- BaMg5Sb4 (space group P-3m1), holes: r2SCAN with spin–orbit coupling (remark: The undoped crystal's own electrons and holes change the coefficient by 10 μV/K or more up to 10¹⁸ per cm³ at 600 K and up to 10¹⁹ at 900 K, and the second set's often at heavier doping and lower temperature too. Those values, of which some even have their sign reversed, hang on the gap, and on giving electrons and holes the same relaxation time. r2SCAN usually makes a gap too narrow. HSE06 gives these bands a gap of 0.65 eV) largest ratio of power factor to scattering time at 300 K with a thermopower of at least 100 μV/K in magnitude 2.7 ×10¹⁰ W/(m K² s)
- colquiriite-type NiCaLiF₆: r2SCAN+U and PBEsol+U band center of the strongest IR absorption 400 cm⁻¹, intensity of the strongest infrared line 693 km/mol, total IR intensity 2715 km/mol, frequency of the highest polar LO mode 587 cm⁻¹
- trigonal YOF: r2SCAN r2SCAN band gap at 300 K 4.63 eV; vs experiment: band gap = 7.2 eV (powder)
- Sr5P3F (space group P63/mcm): r2SCAN with spin–orbit coupling intrinsic Seebeck coefficient at 900 K 401 μV/K